Calculated properties

Compound; Symmetry; System; Functional; Average volume per atom [Å³ per atom]; experimental value
trigonal Ca2YS3; P-3m1, trigonal; -; PBEsol; 21; -
monoclinic In3GaN3Sb; Pm, monoclinic; -; PBEsol; 19; -
Ga4BSb5; I-4m2; -; PBEsol; 26; -
YSc3In2N6; P3m1; +4.5% biaxial strain in the (10-10) plane; r2SCAN-L; 13; -
monoclinic ordered Cu5Sn0.5Ge0.5; C2/m, monoclinic; -; r2SCAN+D3(BJ)-ATM; 12; -
cubic ordered PbSe0.25S0.75; Pm-3m, cubic; -; LDA; 26; -
In4GaP2Sb3; R3m; -; r²SCAN; 30; -
VNb2C2; R-3m; -; BEEF-vdW; 12; -
orthorhombic Ti2Ni5Pd; C222, orthorhombic; -; LDA; 12; -
PbGa2Te4; Cccm; -; r²SCAN; 33; -
beta-HgS; F-43m; +0.5% uniaxial strain along [001]; r²SCAN; 26; unstrained HgS (F-43m): volume = 25.05 Å³/atom (diffraction)
hexagonal SrZnGa; P63/mmc, hexagonal; -; PBEsol; 24; -
Ge3Se4O2; P1; -1.2% biaxial strain in the (010) plane; r²SCAN; 23; -
orthorhombic In2Al2GaN4As; Imm2, orthorhombic; -; SevenNet-l3i5 (machine-learned potential); 15; -
rhombohedral Al2GaSb3; R3, rhombohedral; -; PBEsol; 29; -
MgSe; R3m; +3% uniaxial strain along [1-100]; PBEsol+D3(BJ); 26; -
Mg2EuAs2; P-3m1; -; CHGNet 0.3.0 (machine-learned potential); 25; -
tetragonal Al2CTe; I-42d, tetragonal; -; r²SCAN; 19; -
YScCu2O2Te2; P4mm; -; HSE06; 18; -
Ga2TeS; P-3m1; -; r2SCAN+D3(BJ); 26; -
rhombohedral CTe2; R-3c, rhombohedral; -; HSE06+D3(BJ); 31; -
NaLiTa2S4; P-3m1; -; HSE06; 17; -
LiGaO2; I-42d; -; LDA; 10; LiGaO2 (Pna21): volume = 10.75 Å³/atom (diffraction)
Fr2KBiH2F4; I4/mmm; -; r2SCANh; 22; -
MgCaO2; R-3m; -1.6% biaxial strain in the (0001) plane; rigid-ion Morse (force field); 11; -
Ti4AgSiN2; P-6m2; -; PBEsol; 13; -
tetragonal KAgC2; P4/mmm, tetragonal; -; r2SCAN+D3(BJ)-ATM; 23; -
trigonal PbRuTeO6; P312, trigonal; -2% biaxial strain in the (0001) plane; PBEsol; 14; -
tetragonal Li2ZnSiTe4; I-42m, tetragonal; -; r2SCANh; 29; -
rhombohedral Ge3C4; R3m, rhombohedral; -; GFN1-xTB (tight binding); 12; -
tetragonal LaRh2Zn2B; P4/mmm, tetragonal; -; mBEEF; 16; -
Cs3Au2Cl; Immm; -; vdW-DF3-opt1; 43; -